Computed values

ordered Ga0.5Al0.5As [#156], at 8 GPa / PBEsol+D3(BJ) / mean atomic volume 20.3 Å³/atom
B1 titanium monocarbide, -1% uniaxial strain along [111] / GGA-PBEsol / lattice constant a 4.286 angstrom / density ρ 5.052 g cm⁻³ / mean nearest-neighbour distance 2.143 angstrom / minimum first-shell distance around C 2.143 angstrom / maximum first-shell bond length around carbon 2.143 angstrom / mean transverse strain ε_trans 0.248 %; vs experimental value: unstrained TiC (Fm-3m): a = 4.327 Å; unstrained TiC (cubic, Fm-3m): density = 4.92 g/cm³ (theoretical)